1. CuBS₂ [P2₁], +1.5% strain applied along the [001] axis: PBEsol+D3 computed bandgap energy 1.23 eV; vs measured: CuBS2 (I-42d): optical gap = 3.61 eV (at an unstated temperature, by diffuse reflectance, on a powder)
2. HfZrMo4O16 [C2], -0.5% biaxial strain in the (001) plane: GW (G0W0@r2SCAN) computed bandgap energy 4.58 eV
3. YScTi₂V₂Ir₄ [C222], -4.5% biaxial strain in (001), no Poisson relaxation: GGA-PBEsol computed bandgap energy 0.00 eV
4. Ca₃NbAu₄ [P4/mmm]: mTASK computed bandgap energy 0.00 eV
5. La₃RhZn₃Sn₂ [P-62m]: GGA-PBEsol computed bandgap energy 0.00 eV
6. Sr₂Ti₂Sb₂OF₂ [I4/mmm], +0.75% biaxial strain parallel to (001): PBEsol+U computed bandgap energy 0.00 eV
7. TiZrSnS6 [R-3], R-3 order with 0% unlike pairs: HSE computed bandgap energy 1.27 eV
8. SiCl₄ [I-43m], P = 2 GPa: HSE06+D3 computed bandgap energy 7.19 eV